Computed values

| Formula | Space group | System | Theory | Calculated E<sub>g</sub>^dir [eV] | measured |
|---|---|---|---|---|---|
| ordered SnS<sub>1.5</sub>Se<sub>0.5</sub> | C2/m | ε<sub>biax</sub> = +1% in the (001) plane | rev-vdW-DF2 | 0.692 | - |
| C<sub>7</sub>H<sub>3</sub>F<sub>2</sub>P | P2<sub>1</sub>/m | - | GW (G₀W₀@r2SCAN) | 5.001 | - |
| Zn<sub>2</sub>OCl<sub>2</sub> | Fddd | uniaxially strained by +1.5% along [001], zero transverse strain | r2SCAN0 | 4.993 | - |
| CuAuAl<sub>2</sub>S<sub>4</sub> | I-4 | at 2 GPa | optB88-vdW+U | 1.781 | - |
| AgAs<sub>2</sub>BiSe<sub>6</sub> | - | isolated sheet, in the unit cell of AgP<sub>2</sub>BiSe<sub>6</sub> | HSE06@PBE | 1.585 | - |
| Ti<sub>4</sub>Te<sub>3</sub>SeH<sub>4</sub>I<sub>4</sub> | R3m | in the unit cell of Hf<sub>4</sub>Te<sub>3</sub>SeH<sub>4</sub>I<sub>4</sub> | PBE0 | 2.451 | - |
| La<sub>2</sub>Mo<sub>4</sub>O<sub>15</sub> | P2<sub>1</sub>/c | - | HSE | 4.712 | - |
| Ca<sub>2</sub>HfS<sub>4</sub> | Pbam | - | HSE | 2.352 | - |
| Ac<sub>2</sub>S<sub>2</sub>Te | P-3m1 | - | PBEsol+U+SOC | 2.321 | - |
| Ti<sub>2</sub>Si<sub>5</sub>C<sub>7</sub> | R3m | - | LAK | 1.563 | - |
| C<sub>6</sub>H<sub>8</sub>Al<sub>2</sub>O<sub>4</sub> | P-1 | uniaxially strained by -1% along [001] | HSE06+D3(BJ) | 4.421 | - |
| PbSnSTe | R3m | - | HSE | 0.473 | - |
| 1T-SnS<sub>2</sub> | - | +2.4% shear, axes [1-100] and [11-20] | TASK | 2.724 | unstrained SnS2 (P-3m1): smallest direct gap = 2.88 eV (optical measurement) |
| BeZnSeTe | Pmm2 | ε<sub>biax</sub> = -2% in the (010) plane | r²SCAN | 1.678 | - |
| InGaZnO4 | R3m | +1% biaxial strain in the (10-10) plane | GGA-PBEsol | 1.064 | unstrained InGaZnO4 (R-3m): band gap = 3.27 eV (powder, optical gap) |
| RbZn<sub>2</sub>Cl<sub>5</sub> | C2 | - | HSE | 5.667 | - |